{"formula": "tetragonal CdSnS₂", "sg": "P4mm", "xc": "r²SCAN+rVV10", "average volume per atom [Å^3/atom]": 24}
{"formula": "monoclinic TiIr₃Si₃Ge", "sg": "Pm", "xc": "SevenNet-0 (machine-learned potential)", "remark": "doubtful: it relaxed to a cell whose proportions differ from the given one's by over 8%", "average volume per atom [Å^3/atom]": 15}
{"formula": "trigonal SnGeSi", "sg": "P-3m1", "case": "-1.5% uniaxial deformation along [11-20]", "xc": "PBEsol", "average volume per atom [Å^3/atom]": 25}
{"formula": "chalcopyrite AgGaS2", "sg": "I-42d", "case": "+1% biaxial strain in the (001) plane", "xc": "PBE+D3", "average volume per atom [Å^3/atom]": 21, "experiment": "unstrained AgGaS2 (I-42d): volume 21.30 Å³/atom (diffraction)"}
{"formula": "Sn2SiGeO8", "sg": "Pmmm", "case": "+0.5% uniaxial strain along [100]", "xc": "PBEsol", "average volume per atom [Å^3/atom]": 11}
{"formula": "rhombohedral CdHgSe₂", "sg": "R3m", "xc": "MACE-MPA-0 (machine-learned potential)", "average volume per atom [Å^3/atom]": 31}
{"formula": "cubic perovskite NaNbO₃", "xc": "MACE-MPA-0 (machine-learned potential)", "average volume per atom [Å^3/atom]": 13, "experiment": "volume 12.24 Å³/atom (diffraction)"}
{"formula": "trigonal Al₆As₂PSb₃", "sg": "P31m", "xc": "PBE", "average volume per atom [Å^3/atom]": 26}
{"formula": "cubic Pb₂LaNbO₆", "sg": "Fm-3m", "xc": "MACE-MPA-0 (machine-learned potential)", "average volume per atom [Å^3/atom]": 16}
{"formula": "RuBr3", "sg": "P63/mcm", "case": "+2.4% biaxial strain in the (0001) plane", "xc": "LDA", "average volume per atom [Å^3/atom]": 24, "experiment": "unstrained RuBr3 (P63/mcm): volume 26.69 Å³/atom (293 K, diffraction)"}
{"formula": "tetragonal SrCaRu₂O₆", "sg": "I-42m", "case": "pressure: 8 GPa", "xc": "PBEsol", "average volume per atom [Å^3/atom]": 11}
{"formula": "tetragonal RbAgF₃", "sg": "I4/mcm", "xc": "SevenNet-0 (machine-learned potential)", "remark": "doubtful", "average volume per atom [Å^3/atom]": 17, "experiment": "volume 16.94 Å³/atom (diffraction)"}
{"formula": "rock-salt PbSe", "xc": "PET-OMat-S (machine-learned potential)", "average volume per atom [Å^3/atom]": 30, "experiment": "volume 28.45 Å³/atom (120 K, diffraction)"}
{"formula": "trigonal Ni₂Al", "sg": "P-3m1", "case": "(11-20) plane strained biaxially by +2%", "xc": "PET-OMAD-S (machine-learned potential)", "average volume per atom [Å^3/atom]": 11}
{"formula": "monoclinic InGa₂Al₃P₆", "sg": "Cm", "xc": "PBEsol", "average volume per atom [Å^3/atom]": 21}
{"formula": "tetragonal SnWO₅", "sg": "I4mm", "case": "pressure: 15 GPa", "xc": "r²SCAN", "average volume per atom [Å^3/atom]": 16}
{"formula": "InGa2N3", "sg": "P63mc", "xc": "PBEsol", "average volume per atom [Å^3/atom]": 13}
{"formula": "MoW3Te8", "sg": "Imm2", "case": "-2.25% uniaxial strain along [001]", "xc": "rev-vdW-DF2", "average volume per atom [Å^3/atom]": 25}
{"formula": "monoclinic CuZn₃O₄", "sg": "C2/m", "case": "(001) plane strained biaxially by -0.5%", "xc": "LDA", "average volume per atom [Å^3/atom]": 9}
{"formula": "cubic ScMg₂TaS₆", "sg": "Fm-3m", "xc": "PET-OMat-S (machine-learned potential)", "average volume per atom [Å^3/atom]": 23}
{"formula": "SiGeO4", "sg": "I41md", "case": "-2% uniaxial strain along [001]", "xc": "PBEsol+D3(BJ)", "average volume per atom [Å^3/atom]": 9}
{"formula": "hexagonal Au₂AgSi", "sg": "P-6m2", "case": "pressure: 0.5 GPa", "xc": "LDA", "average volume per atom [Å^3/atom]": 18}
{"formula": "3R-MoSSe", "sg": "R3m", "case": "-1% uniaxial deformation along [11-20]", "xc": "GFN1-xTB (tight binding)", "average volume per atom [Å^3/atom]": 19}
{"formula": "tetragonal MoNb₂N₃", "sg": "P4/mmm", "xc": "PBEsol", "average volume per atom [Å^3/atom]": 10}
{"formula": "Hf3N4", "sg": "Fd-3m", "xc": "PBE", "average volume per atom [Å^3/atom]": 13, "experiment": "Hf3N4 (I-43d): volume 10.75 Å³/atom (diffraction)"}
{"formula": "orthorhombic TaSi", "sg": "Cmmm", "xc": "r²SCAN", "average volume per atom [Å^3/atom]": 16}
{"formula": "CuNbO3", "sg": "R-3c", "xc": "LDA", "average volume per atom [Å^3/atom]": 11, "experiment": "CuNbO3 (C2/m): volume 13.54 Å³/atom (diffraction)"}
{"formula": "monoclinic MgZnGe₂O₆", "sg": "Cm", "xc": "r²SCAN", "average volume per atom [Å^3/atom]": 11}
{"formula": "montroydite (HgO)", "xc": "PBE+D4", "average volume per atom [Å^3/atom]": 17, "experiment": "volume 16.07 Å³/atom (diffraction)"}
{"formula": "CsKMgSe2", "sg": "P-4m2", "xc": "PBEsol", "average volume per atom [Å^3/atom]": 33}
{"formula": "orthorhombic HfTaTiN₃", "sg": "Imm2", "xc": "PBEsol", "average volume per atom [Å^3/atom]": 10}
{"formula": "GeSi5N8", "sg": "R-3m", "xc": "PBEsol", "average volume per atom [Å^3/atom]": 9}